First-principles data

r2SCAN+rVV10 run on FePt3 in I4/mmm, +1.5% biaxial strain in the (001) plane finished: volume = 14.7 Å^3/atom [measured: unstrained FePt3 (Pm-3m): volume = 14.42 Å³/atom (diffraction)]
SCAN run on LiLuNiSi in F-43m, on the lattice of LiScNiSi finished: net spin moment = 0.00 μ_B/atom
PBEsol+DMFT run on full-Heusler ZrCo2Ga in Fm-3m, +2% biaxial strain in the (001) plane, other dimensions held finished: maximum dynamically screened moment of a d shell in the paramagnetic state = 0.434 Bohr magnetons, largest instantaneous d-shell moment m_inst = 1.460 Bohr magnetons, quasiparticle mass enhancement factor m*/m_b = 1.854
PBEsol run on rhombohedral lanthanum iron oxide in R3̄c, uniaxial strain ∥ [112̄0]: -2% finished: electronic DOS in a window of about ±0.2 eV centered on the Fermi energy = 0.531 states/eV per atom, spin polarization near the Fermi level = -61.07 %, highest spin moment of any atom = 2.389 Bohr magnetons [measured: unstrained LaFeO3 (Pnma): ordered moment = 3.77 μB (powder, for Fe, time-of-flight neutron diffraction)]
r2SCAN run on Nb2S3Te, sheet finished: cell length a = 3.439 angstrom, cell length b = 5.950 angstrom, avg. NN distance r_NN = 2.525 angstrom, thickness excluding van der Waals radii = 3.497 angstrom, minimum first-shell distance around S = 2.457 angstrom, d_max from S to its first coordination shell = 2.494 angstrom
HSE06 run on MgCd3Zn2Se6 in P3m1 finished: volume = 26.6 Å^3/atom
PBEsol run on NbTi₃C₂N₂ in R3m finished: electronic DOS in a window of about ±0.2 eV centered on the Fermi energy = 0.357 states/eV per atom
TASK run on ZrSr₂O₂Te₂ in I4/mmm finished: absorption edge at α = 10 μm⁻¹ = 2.511 eV, reflectance at 589 nm = 21.90 %, refractive index at 589 nm = 2.730, extinction coefficient κ (λ = 589 nm) = 0.263, refractive index at 193 nm = 2.420, extinction coefficient κ (λ = 193 nm) = 0.975
rVV10 run on VSn₄Te₁₀ (vanadium tin telluride) in P3̄m1, uniaxial strain ∥ [112̄0]: -3% finished: net spin moment = 0.12 μ_B/atom
TPSS run on Ru-Cu-Ga compound RuCu₃Ga₅ in I4̄m2, at 20 gigapascals (remark: doubtful) finished: electronic DOS in a window of about ±0.2 eV centered on the Fermi energy = 0.385 states/eV per atom
r2SCAN run on W₅Ge₃ (tungsten germanide) in I4/mcm, +4.5% [100]/[001] shear strain finished: electronic DOS in a window of about ±0.4 eV centered on the Fermi energy = 0.571 states/eV per atom, energy relative to the unstrained structure = 7.559 meV/atom, shearing stress (τ) = 3.556 GPa
r2SCAN run on BaSbAs in P2₁/m, uniaxial strain ∥ [001]: +1% finished: energy relative to the unstrained structure = 0.462 meV/atom, σ (uniaxial, tension positive) = 0.486 GPa
PET-OMat-S (machine-learned potential) run on Mg-Er-Cu compound MgErCu₂ in Fm3̄m (remark: not the ground state) finished: enthalpy of formation = -0.20 eV per atom
LDA run on Sr-Ag-Zn compound SrAg₄Zn in P6̄m2, +2% (0001) biaxial strain (remark: doubtful) finished: electronic DOS in a window of about ±0.2 eV centered on the Fermi energy = 0.433 states/eV per atom
MACE-MPA-0 (machine-learned potential) run on Ni₃AuSn₂Sb (nickel gold tin antimonide) in Cm finished: bulk modulus B_0 = 95 GPa
PBEsol run on ordered Cu₅Al₀.₅In₀.₅ in P6̄2m, +1% (0001) biaxial strain finished: electronic DOS in a window of about ±0.4 eV centered on the Fermi energy = 0.286 states/eV per atom, energy relative to the unstrained structure = 1.888 meV/atom, ⟨σ_∥⟩ (tension positive) = 2.668 GPa
OFR2 run on Nb-Co compound Nb₈Co in I4/mmm finished: computed energy band gap = 0.00 eV
AM05 run on Ca-Y-Al compound CaY₃Al₈ in R3m, -3% (0001) biaxial strain finished: electronic DOS in a window of about ±0.4 eV centered on the Fermi energy = 0.537 states/eV per atom
r2SCAN run on Sn2Zn2SeTe3 in P3m1 finished: volume = 34.9 Å^3/atom
optB86b-vdW run on Ti-Ni-Ga compound TiNi₂Ga in P4/mmm finished: electronic DOS in a window of about ±0.2 eV centered on the Fermi energy = 0.817 states/eV per atom, mean Fermi velocity ⟨v_F⟩ = 2.662 10⁵ m/s
mBEEF run on PtVMoS₆ (platinum vanadium molybdenum sulfide) in Cm, at 1 gigapascals finished: computed energy band gap = 0.00 eV
rVV10 run on Cr₂Ga₂Se₅ (chromium gallium selenide) in P3̄m1 finished: computed energy band gap = 0.00 eV
r2SCAN run on Ti2Ir in Fd-3m, +2.4% biaxial strain in the (111) plane finished: cell length a = 11.72 angstrom, D_calc = 9.521 g/cm³, avg. NN distance r_NN = 2.574 angstrom, minimum first-shell distance around Ir = 2.539 angstrom, d_max from Ir to its first coordination shell = 2.641 angstrom, out-of-plane strain ε_⊥ for the (111) orientation = -2.851 %
HSE06 run on Sn₃Ge₃Se₅Te in P4mm, +0.8% (001) biaxial strain finished: cell length a = 4.203 angstrom, lattice parameter c = 17.92 angstrom, D_calc = 5.752 g/cm³, avg. NN distance r_NN = 2.718 angstrom, minimum first-shell distance around Te = 2.817 angstrom, d_max from Te to its first coordination shell = 3.277 angstrom
PBEsol+SOC run on alpha-Sr2VO4 in I4/mmm, -1.5% biaxial strain in the (100) plane finished: computed energy band gap = 0.00 eV [measured: Sr2VO4 (I4/mmm): band gap = 0.2 eV (film, optical conductivity)]
HSE03 run on C10H4N4S4 in P21/c finished: CBM effective mass = 3.06 m_e
HSE06 run on Au-Pd-In compound Au₂PdIn in I4/mmm (remark: without LO-TO splitting) finished: ω_max(Γ) = 142 cm^-1
r2SCAN+rVV10 run on Sn₂ZnO₃ (tin zinc oxide) in P2₁/m finished: volume = 17.3 Å^3/atom
HSE06 run on SbSO in I4/mmm (remark: doubtful) finished: computed energy band gap = 0.37 eV
HSE06 run on Mg-Pd-Zn compound MgPd₅Zn₂ in I4/mmm finished: computed energy band gap = 0.00 eV
MACE-MPA-0 (machine-learned potential) run on Ta-Cu-Al compound TaCu₂Al₅ in I4/mmm finished: VRH shear modulus G = 65.44 GPa, Young's modulus E in the Hill approximation = 170.3 GPa, elastic stiffness coefficient c11 = 214.6 GPa, elastic stiffness coefficient c12 = 110.4 GPa, elastic stiffness coefficient c13 = 112.7 GPa, elastic stiffness coefficient c33 = 189.0 GPa
r2SCAN run on CsHg₂TlTe₄ (cesium mercury thallium telluride) in I222 finished: CBM effective mass = 0.34 m_e